Simulation summary

crystal	symmetry	functional	remark	cell volume per atom [Å3/atom]	expt.
Ge7Si	Cm, no. 8	rSCAN	-	22.6	-
Cs2MnBr4	I4/mmm	r²SCAN	not the ground state	37.3	Cs2MnBr4 (Pnma): volume = 38.27 Å³/atom (diffraction)